{"compound": "PbCdSSe", "space_group": "P63mc", "system": "1 GPa", "method": "LDA", "remark": "without LO-TO splitting", "highest zone-center phonon frequency [cm⁻¹]": 237}
{"compound": "In2PBi", "space_group": "I-42d", "method": "r²SCAN", "density [g/cm³]": 6.203, "mean distance to the nearest neighbour [Å]": 2.664, "lattice constant a [Å]": 6.343, "lattice constant c [Å]": 12.50, "mean distance from P to its 4 nearest neighbours [Å]": 2.586}
{"compound": "Zr3S2Se4", "space_group": "R3", "system": "uniaxial [0001] strain of -2%", "method": "HSE06+D3", "computed band gap [eV]": 1.24}
{"compound": "Cs2RbIrH6", "space_group": "Fm-3m", "method": "GGA-PBEsol", "formation energy [eV per atom]": -0.39}
{"compound": "chalcopyrite silver gallium ditelluride", "system": "-3% (110) biaxial strain", "method": "GGA-PBEsol", "remark": "without LO-TO splitting", "highest zone-center phonon frequency [cm⁻¹]": 212}
{"compound": "Ti2HgCl4", "space_group": "C2/m", "method": "r²SCAN+D3(BJ)", "remark": "without LO-TO splitting", "highest zone-center phonon frequency [cm⁻¹]": 403}
{"compound": "chalcopyrite-type zinc tin diphosphide", "expt.": "band gap = 1.67 eV (295 K, band-to-band photoluminescence)", "method": "HSE06", "computed band gap [eV]": 1.70}
{"compound": "LaYSn2", "space_group": "P4/mmm", "system": "keeping the LaYAl2 lattice", "method": "HISS", "density of states within about 0.2 eV of the Fermi level [states/eV per atom]": 0.900, "mean Fermi velocity [10⁵ m/s]": 3.820}
{"compound": "Cs2KMoF6", "space_group": "Fm-3m", "method": "GGA-PBEsol", "lowest optical phonon at the zone centre (negative if imaginary) [cm⁻¹]": 21.94}
{"compound": "MgZrCo", "space_group": "Cmcm", "system": "3 GPa", "method": "GGA-PBEsol", "remark": "without LO-TO splitting", "highest zone-center phonon frequency [cm⁻¹]": 298}
{"compound": "YBaCuFeO5", "space_group": "P4mm", "expt.": "a = 3.867, c = 7.656 Å", "method": "r²SCAN", "remark": "not the ground state", "lattice constant a [Å]": 3.866, "lattice constant c [Å]": 7.749, "density [g/cm³]": 6.104, "mean distance to the nearest neighbour [Å]": 2.069, "shortest distance from O to its first shell of neighbours [Å]": 1.833, "longest distance from O to its first shell of neighbours [Å]": 1.996}
{"compound": "matlockite-type SrFBr", "method": "HSE06", "volume [Å³ per atom]": 22.2}
{"compound": "CaScPt2Zn", "space_group": "I-4m2", "method": "r²SCAN", "resistivity times mean free path, ρλ (along c) [10⁻¹⁶ Ω m²]": 14.25}
{"compound": "LaZn2GaAl", "space_group": "Imm2", "method": "r²SCAN", "elastic Debye temperature [K]": 357.6}
{"compound": "NbPtCu4", "space_group": "F-43m", "method": "r²SCAN", "density of states within about 0.2 eV of the Fermi level [states/eV per atom]": 0.573}
{"compound": "Nb3Mo5", "space_group": "Amm2", "method": "r²SCAN+SOC", "volume [Å³ per atom]": 16.4}
{"compound": "Mg2ZnHgS4", "space_group": "P-42m", "method": "PET-OMat-S (machine-learned potential)", "volume [Å³ per atom]": 23.2}
{"compound": "bronze-phase titanium(IV) oxide", "system": "uniaxial [001] strain of +1%", "expt.": "TiO2 (TiO2 (B), C2/m): band gap = 3.0 eV (n-type)", "method": "r²SCAN", "computed band gap [eV]": 3.18}
{"compound": "In5GaS8", "space_group": "I-4", "system": "uniaxial [110] strain of +2%, laterally clamped", "method": "v2-sregTM", "density of states within about 0.4 eV of the Fermi level [states/eV per atom]": 0.265}
{"compound": "In2GaAl2Sb5", "space_group": "R3m", "method": "PET-OMat-S (machine-learned potential)", "volume [Å³ per atom]": 32.6}
{"compound": "NaLiS", "space_group": "F-43m", "method": "r²SCAN", "formation energy [eV per atom]": -1.34}
{"compound": "TaSnSe2", "space_group": "P-6m2", "system": "-2.25% uniaxial strain along [1-100], other dimensions held", "method": "GGA-PBEsol", "lowest optical phonon at the zone centre (negative if imaginary) [cm⁻¹]": 28.15}
{"compound": "LaSc2S3", "space_group": "P-3m1", "method": "r²SCAN", "resistivity at 300 K [μΩ cm]": 28.3}
{"compound": "LiK2BiF6", "space_group": "R-3", "method": "HSE06", "formation energy [eV per atom]": -2.71}
{"compound": "ε-FeSi", "space_group": "P213", "system": "+1% biaxial strain in the (001) plane", "expt.": "unstrained FeSi (P213): smallest direct gap = 0.08 eV (single crystal, 4.2 K, infrared reflectivity and THz spectroscopy)", "method": "HSE12", "remark": "doubtful: the k-points may have missed a band edge, or a crossing of bands", "computed smallest direct gap [eV]": 2.006}
{"compound": "Ti3Ru4Al", "space_group": "Pmmm", "method": "r²SCAN", "density of states within about 0.2 eV of the Fermi level [states/eV per atom]": 0.347}
{"compound": "Ti6Nb4CoPd", "space_group": "I4/mmm", "method": "HSE06", "computed band gap [eV]": 0.00}
{"compound": "Ge3SeTe2", "space_group": "C2/c", "method": "LDA", "remark": "doubtful: the gap is so narrow that the bands may be inverted", "hole mass (harmonic mean over directions) [m_e]": 0.025}
{"compound": "CrCo8", "space_group": "I4/mmm", "method": "GGA-PBEsol", "remark": "doubtful", "formation energy [eV per atom]": 0.03}
{"compound": "Pt5Zn", "space_group": "C2/m", "method": "r²SCAN", "density of states within about 0.2 eV of the Fermi level [states/eV per atom]": 0.897}
{"compound": "Ga3NPSb", "space_group": "P3m1", "system": "shear strain of +2.25% between the [0001] and [11-20] directions", "method": "r²SCAN", "lowest optical phonon at the zone centre (negative if imaginary) [cm⁻¹]": 49.25}
{"compound": "MoSiGe", "space_group": "P3212", "method": "MACE-MPA-0 (machine-learned potential)", "bulk modulus [GPa]": 208}